First-principles data

At the PBEsol+DMFT level, TiIrGe (P-6m2, No. 187) shows a computed E_g of 0.00 eV. Measurements on TiIrGe (Pnma) find a band gap of 0 eV (a metal, no gap). According to SevenNet-0 (machine-learned potential), YSc2GaN4 (Pm) (on the lattice of YIn2GaN4) has a wavenumber of the lowest-lying optical phonon at the Brillouin zone centre (negative if imaginary) of 114.2 cm^-1. According to DFT-LDA, YCu2Pb (Fm-3m, No. 225) has a B_0 of 95 GPa. At the DFT (PBEsol) level, MnCoNiSn (F-43m, No. 216) (in the unit cell of MnCoNiAl) shows a magnetic moment of 1.06 μ_B/atom. When unstrained MnCoNiSn (F-43m) is measured, the saturation moment per atom is 1.2 μB (5 K, magnetisation isotherm to 50 kOe). According to WC, Ta7Mo (Cmmm, No. 65) (-2.4% biaxial strain in (010), no Poisson relaxation) has a near-Fermi-level density of states (DOS, window half-width ≈ 0.2 eV) of 1.118 states/eV per atom. According to AM05, TiCrRu5Ir (Amm2, No. 38) has a mean atomic volume of 13.4 Å³/atom. According to HSE06 hybrid DFT, SrCa2MgO4 (Cmmm) (remark: doubtful: it includes the strain energy of another functional's geometry) has an excess enthalpy over a mechanical mixture of Cmmm Ca3MgO4 and Cmmm Sr3MgO4 of -4.562 meV/atom. According to TASK, zinc-blende BeS (under uniaxial strain of -1% in the [110] direction) has a computed E_g^dir of 6.929 eV. According to DFT (PBEsol), ZrV3 (Fm-3m, No. 225) (in the unit cell of TiV3) has a wavenumber of the lowest-lying optical phonon at the Brillouin zone centre (negative if imaginary) of 169.7 cm^-1. According to PBEsol+D3(BJ), BaCa5Si2O2 (Imm2, No. 44) (remark: doubtful: it includes the strain energy of another functional's geometry) has a formation energy from the elements of -1.61 eV per atom. At the LC-ωPBE level, Rb2Cs2OBr2 (I4/mmm, No. 139) shows a computed E_g of 6.53 eV. At the DFT (PBEsol) level, Sr2Al3Sn (R-3m, No. 166) shows a near-Fermi-level density of states (DOS, window half-width ≈ 0.2 eV) of 0.445 states/eV per atom, a VRH shear modulus G of 35.40 GPa, a Hill-averaged Young's modulus of 85.99 GPa, a second-order elastic constant C11 of 102.1 GPa, a second-order elastic constant C12 of 25.63 GPa and a second-order elastic constant C13 of 30.68 GPa. According to HSE06 hybrid DFT, ordered Al0.25Ga0.75N (Pmm2, No. 25) has a computed E_g of 3.54 eV. Measurements on Al0.25Ga0.75N (alloy, amorphous) find an optical gap of 4.1 eV (film, from transmission cutoff near 300 nm, UV-visible transmission). According to r²SCAN+rVV10, GeO (P2_1/m, No. 11) has a mean atomic volume of 15.7 Å³/atom. According to DFT (PBEsol), Rb2K2BeP2 (R3m, No. 160) has a B_0 of 18 GPa. At the DFT (PBEsol) level, B3PAsSb (Cm, No. 8) (under uniaxial strain of -1.6% in the [100] direction) shows a wavenumber of the lowest-lying optical phonon at the Brillouin zone centre (negative if imaginary) of 144.8 cm^-1, a direction-averaged lattice contribution to the thermal conductivity at 300 K of 161.9 W/(m·K) and an isotopically pure lattice thermal conductivity κ_pure at 300 K, averaged over x, y and z of 185.4 W/(m·K). According to SevenNet-l3i5 (machine-learned potential), NbPtCu2 (P4/mmm, No. 123) (remark: doubtful: it relaxed to a cell whose proportions differ from the given one's by over 8%) has a VRH shear modulus G of 35.43 GPa, a Hill-averaged Young's modulus of 98.19 GPa, a second-order elastic constant C11 of 198.7 GPa, a second-order elastic constant C12 of 145.0 GPa, a second-order elastic constant C13 of 125.0 GPa and a second-order elastic constant C33 of 143.0 GPa. At the DFT (PBEsol) level, MgZrAuAg (F-43m, No. 216) shows a mean atomic volume of 18.3 Å³/atom. At the HISS level, AlNbO4 (P2/c, No. 13) shows a B_0 of 237 GPa. At the r2SCAN meta-GGA level, ordered Ge0.1Si0.9 (R3m, No. 160) shows a reciprocal of the direction-averaged inverse hole effective mass of 0.209 m_0. At the r²SCAN-L level, Ru2Al3 (I4/mmm, No. 139) shows a mean atomic volume of 13.6 Å³/atom. According to PET-OMat-S (machine-learned potential), Pb2GeSeTe2 (Imm2) has a mean atomic volume of 31.6 Å³/atom. According to OFR2, Ta2Si (I4/mcm, No. 140) (under biaxial strain of +2.4% in the (110) plane) has a mean atomic volume of 16.3 Å³/atom. According to SevenNet-l3i5 (machine-learned potential), ZnGdPtGe2 (I-4m2, No. 119) (in the unit cell of MgGdPtGe2) has a wavenumber of the lowest-lying optical phonon at the Brillouin zone centre (negative if imaginary) of -42.38 cm^-1. At the optB88-vdW level, Y2ScAlS6 (R3, No. 146) shows a reciprocal of the direction-averaged inverse hole effective mass of 0.534 m_0. According to DFT-LDA, SrMgAuAg (R3m, No. 160) has a mean atomic volume of 23.7 Å³/atom. At the DFT (PBEsol) level, CaAgAs (I4/mmm) (on the lattice of CaLiAs) (remark: without LO-TO splitting) shows a top zone-centre optical mode of 207 cm^-1. At the DFT-LDA level, Rb2TlI3 (Immm, No. 71) shows a mean atomic volume of 42.6 Å³/atom. According to HSEsol, B20 NiSi (under uniaxial strain of +1.2% in the [111] direction) has a mean atomic volume of 10.9 Å³/atom. In experiments on unstrained NiSi (Pnma), the volume is 12.15 Å³/atom (diffraction). At the HSE06 hybrid DFT level, Hg2Zn4S3Se3 (P3m1, No. 156) (under uniaxial strain of -2% in the [0001] direction) shows a mean transverse normal strain of 0.572 %. According to SevenNet-l3i5 (machine-learned potential), MgLaCoAl2 (P4/mmm, No. 123) (remark: without LO-TO splitting) has a top zone-centre optical mode of 483 cm^-1. At the evGW@r²SCAN level, SrHfO3 (Cmcm, No. 63) (in the unit cell of SrPtO3) shows a computed E_g^dir of 5.420 eV. Experimentally, SrHfO3 (Pnma) has a band gap of 6.1 eV (film, spectroscopic ellipsometry).